As measured, unstrained TaN (P6/mmm) has a volume of 11.31 Å³/atom (diffraction). At the GGA-PBEsol level, tetragonal TaN (tantalum nitride) in I41md, #109 (-2% biaxial strain in the (001) plane) shows a volume per atom of 10.3 Å3/atom.

In the lab, LiNbO2 (P63/mmc) shows a volume of 9.66 Å³/atom (diffraction). According to GGA-PBE, lithium niobite (LiNbO2) has a volume per atom of 9.9 Å3/atom.

According to GGA-PBEsol, rhombohedral ordered In0.5Ga0.5AlO3 in R3, #146 has a ΔHf of -2.42 eV per atom.

At the GGA-PBE level, SnSiGe2 in Cm shows a volume per atom of 25.8 Å3/atom.

When MoTe2 (1T' monoclinic, P21/m) is measured, a = 6.32, b = 3.469, c = 13.86 Å (single crystal, 300 K, single-crystal X-ray diffraction, on the paper's own axes). When unstrained MoTe2 (β, monoclinic, P21/m) is measured, the density is 7.67 g/cm³. According to r²SCAN+D3(BJ), MoTe2 in P21/m (-0.5% uniaxial strain along [010]) has a cell parameter a of 6.323 Å, a unit-cell edge length b of 3.477 Å, a c of 14.07 Å, a ρ of 7.550 g/cc, a mean distance to the closest neighbouring atom of 2.732 Å and a shortest Te–neighbor distance in the first coordination shell of 2.693 Å.

In experiments on Pd3Fe (Pm-3m), the bulk modulus is 188 GPa (atomically ordered cubic (Cu3Au type), single crystal, high-pressure single-crystal neutron diffraction). At the MACE-MPA-0 (machine-learned potential) level, L12 Pd3Fe in Pm-3m, #221 shows a bulk elastic modulus of 171 GPa.

At the r²SCAN level, hexagonal LiRh in P-6m2, #187 (-3% biaxial strain in the (0001) plane) shows a volume per atom of 12.4 Å3/atom.

According to GGA-PBE, monoclinic Ti2NbN3 in C2/m, #12 (-1% biaxial strain in the (001) plane) has a calculated electronic band gap of 0.00 eV.

According to WC, monoclinic CsSrI3 (cesium strontium iodide) in Cm, #8 has a me* of 0.33 m_0.

At the LDA+U level, trigonal ordered Cd0.25Zn0.75S0.5Se0.5 in P3m1, #156 (at 6 GPa) shows a calculated minimum direct band gap of 0.665 eV.

At the MACE-MPA-0 (machine-learned potential) level, MnNiZn2 in P4/mmm shows a ΔHf of -0.10 eV per atom.

According to GGA-PBE, monoclinic LuScTa2O8 in P2, #3 (+2.25% uniaxial strain along [001], other dimensions held) has a mean distance to the closest neighbouring atom of 1.990 Å, a shortest Lu–neighbor distance in the first coordination shell of 2.203 Å and a maximum distance from Lu to its first-shell neighbors of 2.300 Å.

According to LDA, InSc2AlO6 in R3 has a hole effective mass (harmonic mean over directions) of 1.769 m_0.

According to HSEsol, hexagonal Ba2Mn2Sb2O in P63/mmc, #194 (on the lattice of Ba2Mn2Bi2O) has a maximum local spin moment of 3.868 Bohr magnetons.

According to r²SCAN, monoclinic Sc2Al3B3N8 in Pm, #6 has a volume per atom of 9.5 Å3/atom.

According to r²SCAN, hexagonal TaMo3S8 in P-6m2, #187 (+4.5% uniaxial strain along [0001]) has a density of electronic states g(E) within roughly 0.4 eV on either side of the Fermi level of 0.165 states/eV per atom.